With HSE06 with spin–orbit coupling, we obtain for IrSiS [P2_1/c] a undoped carriers of each sign (900 K) of 4.3e+15 per cm³.
With HSE06 with spin–orbit coupling, we obtain for holes in La3SbN2 [Pmmn] a highest power factor over relaxation time (with a coefficient of at least 100 microvolt per K, 300 K) of 5.8 ×10¹⁰ W/(m K² s).
Calculations on the zinc hafnium oxide Zn2HfO4 [C2/m] (T/K = 300) with r²SCAN yield a median speed (heat carriers along the best direction) of 2.4 km/s and a median lifetime (heat carriers along the best direction) of 20 ps.
Calculations on valence-band holes in sodium strontium tantalum oxide NaSr3TaO6 [R-3c] with HSE06 with spin–orbit coupling yield a Seebeck coefficient at 300 K (doping 1e+18 per cm³) of 736 μV/K, a Seebeck coefficient at 300 K (doping 1e+19 per cm³) of 538 μV/K, a Seebeck coefficient at 300 K (doping 1e+20 per cm³) of 340 μV/K and a Seebeck coefficient at 300 K (doping 1e+21 per cm³) of 150 μV/K.
Calculations on Ho(TeO3)Cl [Pnma] (T/K = 600) with r²SCAN yield a median speed (heat carriers along the best direction) of 2.0 km/s and a median lifetime (heat carriers along the best direction) of 1.9 ps.
With r2SCAN+U, we obtain for MnZrF6 [R-3] a highest phonon frequency of 634 cm-1, a highest longitudinal phonon frequency at gamma of 634 cm-1, a mean phonon frequency of 254 cm-1, a Debye temperature of the mean phonon frequency of 488 K, a widest phonon gap of 148 cm-1 and a zero point energy of 47.3 meV/atom.
With r²SCAN, we obtain for Ba3MgTaNbO9 [P3m1] an electronic permittivity of 4.37, an ionic permittivity of 27.6, a refractive index of 2.09, a birefringence of 0.029, a reflectance below the gap of 0.124 and an electronic polarisability of 26.0 Å³ per formula unit.
With r2SCAN+rVV10, we obtain for BaBAsS4 [Pnma] (T/K = 600) a cubic forces at classical thermal displacements percent of harmonic of 25, a four phonon percent of heat carrying phonons scattering of 24 and a tunnelling percent of conductivity of 21.
Calculations on the magnesium zinc oxide MgZnO2 [Pmc2_1] with r²SCAN (remark: signs depend on the cell's orientation) yield a Pockels coefficient (r33) of -3.33 pm/V, a Pockels coefficient (r23) of 1.37 pm/V, a Pockels coefficient (r13) of 1.16 pm/V, a Pockels coefficient (r42) of 1.09 pm/V and a Pockels coefficient (r51) of 1.03 pm/V.
With r²SCAN, we obtain for Zn2Ga2O5 [R3m] a static dielectric constant of 12.2.
Calculations on Sb2O2(CO3) [Cm] with r2SCAN+rVV10 and r2SCAN yield an electron Frohlich coupling of 2.21, an electron polaron binding of 120 meV, an electron polaron mass of 0.98 m_e, a hole Frohlich coupling of 3.47, a hole polaron binding of 191 meV and a hole polaron mass of 3.4 m_e.
Calculations on GeSi7O16 [P3_121] with r²SCAN yield a strongest infrared line of 1066 cm-1, a strongest infrared line's intensity of 2987 km/mol, a total infrared intensity of 19197 km/mol and a highest polar longitudinal frequency of 1223 cm-1.
Calculations on the bismuth titanium niobium oxide BiTiNbO6 [P1] with r²SCAN yield a mean on site force constant (Bi) of 167 N/m, a mean on site force constant (Ti) of 361 N/m, a mean on site force constant (Nb) of 519 N/m and a mean on site force constant (O) of 199 N/m.
Calculations on SrGa2SnO6 [R-3] with r²SCAN yield a highest phonon frequency of 649 cm-1, a highest longitudinal phonon frequency at gamma of 649 cm-1, a mean phonon frequency of 352 cm-1, a Debye temperature of the mean phonon frequency of 675 K, a widest phonon gap of 12 cm-1 and a zero point energy of 65.5 meV/atom.
Calculations on the copper aluminum selenide CuAl5Se8 [P-42m] (T/K = 600) with r²SCAN yield a lattice thermal conductivity of 2.8 W/(m K), an isotopically pure lattice thermal conductivity of 2.9 W/(m K), a lattice thermal conductivity in 100 nm grains of 1.9 W/(m K), a lattice thermal diffusivity of 1.7 mm²/s, an isochoric heat capacity of 1.69 MJ/(m³ K) and a heat capacity weighted anharmonic linewidth percent of frequency of 2.7.
With r²SCAN, we obtain for the titanium oxide Ti6O [P-31m] a mean phonon frequency (Ti) of 220 cm-1 and a mean phonon frequency (O) of 447 cm-1.
With r²SCAN, we obtain for the Ga 2p XPS peak of chalcopyrite InGaP2 [I-42d] (reference: gallium, in space group 64) a binding energy from the valence band top of 1116.44 eV, a binding energy shift of 0.04 eV, an initial state part of the shift of -0.63 eV and a screening part of the shift of 0.67 eV.
With r²SCAN, we obtain for K3Nb(O2)4 [I-42m] a highest phonon frequency of 911 cm-1.
With r²SCAN, we obtain for spinel HgIn2S4 a theoretical least direct gap with spin-orbit coupling of 1.16 eV. As measured, it has a smallest direct gap of 1.75 eV (optical reflection).
Calculations on FeGaIrO6 [P-31c] (at 300 K) with r2SCAN+U yield a frequency below which heat is carried (50%) of 65 cm-1 and a frequency below which heat is carried (90%) of 180 cm-1.
Calculations on valence-band holes in copper gold indium oxide CuAu2InO6 [C2/c] with HSE06 with spin–orbit coupling yield a Seebeck coefficient at 900 K (doping 1e+18 per cm³) of 816 μV/K, a Seebeck coefficient at 900 K (doping 1e+19 per cm³) of 619 μV/K, a Seebeck coefficient at 900 K (doping 1e+20 per cm³) of 420 μV/K and a Seebeck coefficient at 900 K (doping 1e+21 per cm³) of 221 μV/K.
Calculations on the Rb-Hg compound Rb2Hg7 [P-3m1] with PBEsol with spin–orbit coupling yield an electron phonon coupling lambda of 0.73, a three lowest branches share of lambda of 29 %, a superconducting temperature of 1.2 K, a superconducting temperature anisotropic of 1.5 K, a superconducting temperature by McMillan's formula of 1.3 K and a superconducting temperature by Allen and Dynes formula of 1.4 K.
Calculations on the Fe-Ga compound FeGa3 [P4_2/mnm] with r²SCAN yield a mean phonon frequency (Fe) of 272 cm-1 and a mean phonon frequency (Ga) of 159 cm-1.
With r2SCAN with spin–orbit coupling, we obtain for electrons as charge carriers in strontium aluminum nitride Sr3Al3N5 [P-1] a Seebeck coefficient at 900 K (doping 1e+18 per cm³) of -514 μV/K, a Seebeck coefficient at 900 K (doping 1e+19 per cm³) of -320 μV/K, a Seebeck coefficient at 900 K (doping 1e+20 per cm³) of -151 μV/K and a Seebeck coefficient at 900 K (doping 1e+21 per cm³) of -60 μV/K.